VNbC2 (space group Pmm2) by PBEsol => volume 10.2 Å³/atom
rhombohedral ScZrP2 (space group R-3m) by r²SCAN+SOC => volume 18.6 Å³/atom
tetragonal Hf4RhIn (space group P4/mmm), +1.2% biaxial strain parallel to (001) by PBEsol => volume 20.0 Å³/atom
monoclinic RbKTl2S2 (space group Pm) by PBEsol => volume 32.1 Å³/atom
cubic MgLaCu2 (space group Fm-3m), +2.4% biaxial strain parallel to (111) by HSE12s => volume 21.6 Å³/atom
rhombohedral Mg2Pb2SnS5 (space group R3m), external pressure of 3 GPa by r²SCAN+SOC => volume 21.6 Å³/atom
Ga2S2Te (space group Cc) by PET-MAD-S 1.6 (machine-learned potential) => volume 25.8 Å³/atom
cubic Ag3NbS4 (space group I-43m) by PBEsol => volume 18.2 Å³/atom
monoclinic Ca2In4SiGe3 (space group Cm) by PBEsol => volume 24.2 Å³/atom
cubic TiAl3, +1% biaxial strain parallel to (001) by HSE03 => volume 15.7 Å³/atom
orthorhombic Sr2PdO3 (space group Immm) by HSE06 => volume 15.0 Å³/atom; vs measured: volume 15.05 Å³/atom (diffraction)
cubic Mo6CuAl (space group Pm-3) by PBEsol => volume 14.6 Å³/atom
tetragonal VAg (space group P4/nmm), external pressure of 16 GPa by LDA => volume 13.5 Å³/atom
cubic MgY2Al (space group Fm-3m) by CHGNet 0.3.0 (machine-learned potential) => volume 25.5 Å³/atom
cubic Al4Sb3P (space group P-43m) by HSE06 => volume 26.9 Å³/atom
Ru4RhAl5 (space group P4/m) by PBEsol => volume 13.2 Å³/atom